First-principles data

MACE-MPA-0 (machine-learned potential) run on GaSb [P4/mmm] finished: energy of formation = 0.09 eV per atom [experimental value: GaSb (F-43m): formation enthalpy -41.8 kJ/mol (298 K)]
PET-OMAD-S (machine-learned potential) run on monoclinic IrNb2Si4Zr [Pm, No. 6] finished: energy of formation = -0.64 eV per atom
PBE+D3(BJ) run on trigonal Al2CdO6Si [P-3m1, No. 164] finished: energy of formation = -2.25 eV per atom
PET-OMAD-S (machine-learned potential) run on orthorhombic ordered Sn0.1Si0.9 [Imm2, No. 44] finished: energy of formation = 0.05 eV per atom
PBE+D3(BJ) run on orthorhombic NbS8Sn2W [Pmm2, No. 25] finished: energy of formation = -0.51 eV per atom
LDA run on Mg6S5Se [P3m1] (remark: doubtful: it includes the strain energy of another functional's geometry) finished: energy of formation = -1.39 eV per atom
r²SCAN run on rhombohedral Al2LuO6Y [R3, No. 146] finished: energy of formation = -3.44 eV per atom
rSCAN run on tetragonal yttrium tantalate (YTaO4) [P-4m2, No. 115] (remark: doubtful: it includes the strain energy of another functional's geometry) finished: energy of formation = -3.38 eV per atom [experimental value: YTaO4 (M' monoclinic, P2/c): formation enthalpy -2067 kJ/mol (powder, 298 K, oxide melt solution calorimetry with literature oxide enthalpies)]